First-principles data

Within DFT (r2SCAN), InGaAlN3 (indium gallium aluminum nitride) (Cm) is found to have a bulk modulus B0 of 180 GPa.

MgZn4SeTe4 (Imm2) (under uniaxial strain of +2.4% in the [001] direction) was studied in DFT (PBE), where its harmonic average of the effective mass of holes over crystal directions equals 0.222 mₑ, its ΔE vs. the undeformed cell equals 1.924 meV per atom and its applied uniaxial stress (σ > 0 for tension) equals 0.924 GPa.

Li4PCl (R-3m) ((0001)-plane biaxial strain: +2%) was studied in DFT-LDA, where its average electron effective mass equals 0.31 mₑ.

intermetallic TaMo3 (Cmmm) was studied in DFT (PBE), where its V/N equals 16.4 Å³/atom.

NaAsTe2 (P4/mbm) (at a pressure of 4.5 GPa) was studied in DFT (PBEsol), where its length of lattice vector a equals 6.978 Å, its length of lattice vector c equals 3.788 Å, its mass density equals 6.358 g cm⁻³, its mean NN distance equals 2.931 Å, its shortest As nearest-neighbour distance equals 2.866 Å and its first-shell As bond distance (max.) equals 2.866 Å.

gold (Fm-3m) was studied in DFT (r2SCAN), where its bulk modulus B0 equals 154 GPa. In the lab, it shows a bulk modulus of 165 GPa (typical value).

A two-dimensional (2D) nanosheet of rubidium fluoride was studied in vdW-DF-cx (remark: doubtful), where its harmonic average of the effective mass of holes over crystal directions equals 1.950 mₑ.

A sheet of CrGeTe3 (-1.2% biaxial strain in its plane) was studied in DFT-LDA, where its largest local spin magnetic moment μ_spin equals 3.226 Bohr magnetons.

Within PW91, cubic perovskite strontium tin oxide is found to have a calculated energy gap of 0.95 eV. In the lab, SrSnO3 (perovskite, Pnma) shows an optical gap of 4.06 eV.

SnMoS4 (P-6m2) was studied in DFT (PBEsol) (remark: doubtful: the gap is so narrow that the bands may be crossed or inverted), where its calculated energy gap equals 0.06 eV.

cesium metaniobate (R3m) was studied in MACE-MPA-0 (machine-learned potential) (remark: without LO-TO splitting), where its highest-frequency Γ mode without LO–TO splitting equals 646 cm⁻¹.

Within SevenNet-l3i5 (machine-learned potential), VFeSb (F-43m) (on the lattice of NbFeSb) is found to have a C11 of 188.8 GPa, a C12 of 52.67 GPa and a C44 of -14.36 GPa.

Within DFT (r2SCAN), Al4N2AsSb (P-42m) is found to have a mass density of 4.163 g cm⁻³, a mean NN distance of 2.101 Å, a length of lattice vector a of 4.784 Å, a length of lattice vector c of 5.796 Å and a ⟨dNN⟩ (N site, 4-fold coordination) of 1.919 Å.

Within DFT (PBEsol), Ga2S2Te (I41md) (at 2 GPa) is found to have a calculated smallest valence-to-conduction band gap at the same k-point of 2.011 eV.

Sc2GeSiO7 (Cm) was studied in DFT (PBEsol), where its calculated energy gap equals 4.47 eV.

A two-dimensional (2D) nanosheet of indium(II) selenide (+4.8% equibiaxial in-plane strain) was studied in vdW-DF-C09, where its electron affinity (EA) equals 4.90 eV.

Within DFT (PBEsol), intermetallic LaAu (Cmcm) (at a pressure of 2 GPa) is found to have a length of lattice vector a of 3.892 Å, a unit-cell edge length b of 11.27 Å, a length of lattice vector c of 4.721 Å, a mass density of 10.77 g cm⁻³, a mean NN distance of 3.082 Å and a shortest Au nearest-neighbour distance of 3.050 Å. In the lab, LaAu (Cmcm) shows a = 3.95, b = 11.2, c = 4.78 Å (on the paper's own axes).

Within DFT (PBEsol), Fe2CoNiB4 (Pm) is found to have a length of lattice vector a of 3.939 Å, a unit-cell edge length b of 2.988 Å, a length of lattice vector c of 5.204 Å, a mass density of 7.391 g cm⁻³, a mean NN distance of 1.945 Å and a lattice angle β of the conventional cell of 90.57 °.

orthorhombic tridymite (silicon(IV) oxide) (C2221) ((100)-plane biaxial strain: +3%, cell clamped out of plane) was studied in DFT (PBE) (remark: doubtful), where its harmonic average of the effective mass of holes over crystal directions equals 1.984 mₑ.

Within GW (G₀W₀@PBE), diamond cubic Si (Fd-3m) is found to have a calculated energy gap of 1.12 eV. Experiment gives it a band gap of 1.17 eV (diamond).

Within AM05, hcp elemental cadmium (P63/mmc) is found to have a density of states within about 0.2 eV of the Fermi energy of 0.214 states/eV per atom and a ⟨vF⟩ of 13.75 10⁵ m/s.

Within r2SCAN+rVV10, AsVSe4 (P-6m2) (remark: doubtful: it includes the strain energy of another functional's geometry) is found to have a ΔEf of -0.29 eV per atom.

Within HSE06@PBE, B4 magnesium monoxide is found to have a calculated energy gap of 5.07 eV. Measurements on MgO (phase not stated) find a band gap of 7.8 eV (bulk value, approximate).

layered perovskite SRO214 (I4/mmm) ((001)-plane biaxial strain: -0.8%) was studied in DFT (PBE), where its density of states within about 0.2 eV of the Fermi energy equals 0.463 states/eV per atom, its degree of spin polarisation around EF equals 10.05 %, its largest local spin magnetic moment μ_spin equals 0.150 Bohr magnetons, its ΔE vs. the undeformed cell equals 1.691 meV per atom and its direction-averaged in-plane stress σip (positive for tension) equals -2.577 GPa.

Hf3NbS8 (hafnium niobium sulfide) (I-42m) was studied in SevenNet-l3i5 (machine-learned potential), where its ΔEf equals -1.16 eV per atom.

Within DFT (PBE), ScGa2Al2N5 (P-1) is found to have an average electron effective mass of 0.50 mₑ.

intermetallic Fe4Co3 (R3) (at a pressure of 10 GPa) was studied in DFT (PBE), where its V/N equals 10.0 Å³/atom.

Within DFT (PBEsol), B2 IrAl (Pm-3m) (remark: doubtful) is found to have a density of states within about 0.2 eV of the Fermi energy of 0.269 states/eV per atom.

SnMgO2 (P4mm) was studied in PW91, where its calculated energy gap equals 1.60 eV.

intermetallic Ru2IrNiAl4 (R-3m) was studied in DFT-LDA, where its ΔEf equals -0.81 eV per atom.

HfZrSi2O8 (C222) was studied in SCAN (remark: doubtful: it includes the strain energy of another functional's geometry), where its ΔEf equals -3.20 eV per atom.

Within DFT (PBEsol), CdZn2Sc2O6 (cadmium zinc scandium oxide) (R3m) (remark: doubtful: it includes the strain energy of another functional's geometry) is found to have a ΔEf of -2.30 eV per atom.